formula; symmetry; system; measured; functional; remark; result
delta-MoN; P63mc; -; volume = 10.01 Å³/atom (diffraction); PET-MAD-S 1.6 (machine-learned potential); -; volume 10.1 Å³ per atom
TiTa2W3; P2/m; +2.4% biaxial strain in the (100) plane; -; PBEsol; -; "density of states within about 0.2 eV of the Fermi level 1.027 states/eV per atom; energy relative to the unstrained cell 21.03 meV/atom; mean in-plane stress, positive in tension 8.392 GPa"
LiBiO3; R-3c; -; -; SevenNet-0 (machine-learned potential); without LO-TO splitting; top optical phonon 573 cm⁻¹
Ni4Co2FeMn; C2/m, #12; -1.2% [001] uniaxial strain; -; PBEsol; -; net moment 1.30 μB per atom
MgCu2O3; Pmmn; +1.5% biaxial strain in the (001) plane; unstrained MgCu2O3 (Pmmn): volume = 9.94 Å³/atom (diffraction); PBEsol; -; volume 10.1 Å³ per atom
Zr5C2N3; R-3m; -; -; MS2; doubtful: it includes the strain energy of another functional's geometry; energy of formation -1.54 eV per atom
hexagonal La2O2S; -; +2.4% [0001] uniaxial strain; -; PBEsol; doubtful; mean electron mass 0.94 electron masses
HfSe2; -; 2D slab; -; RPBE; -; mean in-plane Young's modulus of the sheet 66.76 N/m
Al3GaN4; P-43m, #215; -; -; CHGNet 0.3.0 (machine-learned potential); without LO-TO splitting; top optical phonon 646 cm⁻¹
hexagonal close-packed Y; -; -; -; WC; -; "density of states within about 0.2 eV of the Fermi level 1.947 states/eV per atom; mean Fermi velocity 2.777 10⁵ m/s"
Sn2ZrCaSi2; Imm2, #44; -; -; PBEsol; doubtful: it includes the strain energy of another functional's geometry; energy of formation -0.20 eV per atom
Ni3GeS4O; P-6m2, #187; -; -; CHGNet 0.3.0 (machine-learned potential); without LO-TO splitting; top optical phonon 911 cm⁻¹
Cu12Sn3Sb; Pmm2; -; -; MACE-MPA-0 (machine-learned potential); -; lowest optical phonon at the zone centre (negative if imaginary) 47.77 cm⁻¹
ZrTiO4; I-4m2; -; ZrTiO4 (alloy, Pbcn): band gap = 3.65 eV (diffuse reflectance at room temperature); HSE06; -; calculated band gap 3.69 eV
SnSi3O8; C2/m, #12; -2% [010] uniaxial strain; -; HSE06@PBE; -; calculated smallest direct gap 5.599 eV
ReWCr2Zr2; C2/m, #12; -; -; PBEsol; -; "density of states within about 0.2 eV of the Fermi level 0.593 states/eV per atom; shear modulus (Hill average) 76.73 GPa; Young's modulus (Hill average) 206.4 GPa"